compound, symmetry, system, functional, remark, result, lab value
NaBaP, P-62m, "(10-10) surface, 6.8 Å film", PW91, -, electron affinity χ 1.25 eV, -
CdZnSe2, No. 156, "(11-20)-oriented surface, film 6.3 angstroms in thickness", DFT (PBE), -, theoretical minimum direct band gap 1.865 eV, "bulk CdZnSe2 (alloy, F-43m): band gap 2.1 eV (experimental value quoted from Adachi's 2009 compilation)"
Na3BiO4, P2/c, "Ge substituting for Bi, 1 in 4", r2SCAN meta-GGA, -, a 5.788 angstrom; lattice parameter b 6.651 angstrom; c-axis lattice parameter 5.562 angstrom; average of the 6 shortest interatomic distances from the doping site 1.935 angstrom; ΔV/V (per-atom volumes) -2.607 %, -
WTaSi4, No. 65, -, DFT (PBE), -, a 4.605 angstrom; lattice parameter b 8.018 angstrom; c-axis lattice parameter 4.606 angstrom; density ρ 9.318 g/cm3; mean nearest-neighbour distance 2.661 angstrom; minimum distance between any two atoms 2.661 angstrom, -
CuSnO2, No. 99, "freestanding sheet, 2-layer slab", revPBE+D3(BJ), doubtful, electron work function 4.65 eV, -
BiSbSe3, R3m, "sheet, 1 layer", r²SCAN+D3(BJ), doubtful, ionization energy 5.82 eV, -
GeSiCSn, No. 6, "neutral interstitial Si, 24-site supercell, all Δμ = 0 relative to the elemental phases", DFT (PBE), -, E_form 3.68 eV, -
Ba2Bi2O2Se3, C2/m, -, SevenNet-l3i5 (machine-learned potential), -, average volume per atom 27.5 A^3/atom, "Ba2Bi2O2Se3 (P21/c): volume 26.45 Å³/atom (295 K, diffraction)"
rhombohedral GeTe, -, "(11-20)-oriented surface, film 6.2 angstroms in thickness", revPBE+SOC, -, ionization energy 4.59 eV, -
Sb2Se2Te, No. 166, "freestanding sheet, 3-layer slab", DFT-LDA, -, ionization energy 5.31 eV, -
ZnSe, -, "(110) slab, approximately 10 Å thick, with S on the outermost Se sites", revTPSS, -, ionization energy 5.76 eV, -
NbVO5, No. 8, "(010)-oriented surface, film 5.6 angstroms in thickness", DFT-LDA, doubtful: it includes the strain energy of another functional's geometry, surface formation energy 0.75 J/m², -
beta-Si3N4, -, "(0001)-oriented surface, film 7.3 angstroms in thickness", DFT (PBE), -, theoretical minimum direct band gap 1.917 eV, "bulk Si3N4 (cubic spinel, Fd-3m): band gap 4.8 eV (powder, soft X-ray absorption and emission spectroscopy)"
BiSbSe2Te, No. 160, -, PET-OMAD-S+D3(BJ) (machine-learned potential), -, c44 40.63 GPa; polycrystalline Poisson's ratio ν (Hill average) 0.289, -
HfTi4N5, No. 166, "neutral Hf vacancy, 40-site supercell, all Δμ = 0 relative to the elemental phases", r2SCAN meta-GGA, -, E_form 1.98 eV, -
beta-InSe, P63/mmc, "sheet, 1 layer", PBE+D3(BJ), -, electron affinity χ 4.33 eV, "InSe (layered, R3m): electron affinity 4.45 eV (few layers)"
HfTiSi4, No. 38, "neutral Si-on-Ti antisite, 30-site supercell, all Δμ = 0 relative to the elemental phases", PET-MAD-S 1.6 (machine-learned potential), -, E_form 4.55 eV, -
In3GaP2As2, P3m1, "neutral As vacancy (next to 1 Ga and 3 In), 32-atom cell, from the pure elements", DFT (PBEsol), doubtful, E_form 2.10 eV, -
Ga3PAs2, No. 44, "(010)-oriented surface, film 11.8 angstroms in thickness", DFT (PBE), -, electron affinity χ 3.80 eV, -
YVO4, I41/amd, "(100) surface, 10.7 Å film", DFT (PBEsol), -, theoretical band-gap energy 2.77 eV, bulk YVO4 (I41/amd): band gap 3.8 eV
BiSbSeTe2, -, "Sn on the Bi site in a sheet, 1 of 4 replaced", DFT (PBE), -, electron work function 4.89 eV, -
hcp Cu, -, "(0001)-oriented surface, film 6.4 angstroms in thickness", revPBE, -, D(E) averaged from about 0.2 eV below to about 0.2 eV above E_F 0.348 states/eV per atom, -
GaAl3Sb4, P1, -, DFT (PBE), -, a 4.408 angstrom; lattice parameter b 7.623 angstrom; c-axis lattice parameter 7.626 angstrom, -
delafossite CuInO2, No. 166, -, DFT (PBEsol), -, theoretical band-gap energy 0.37 eV, -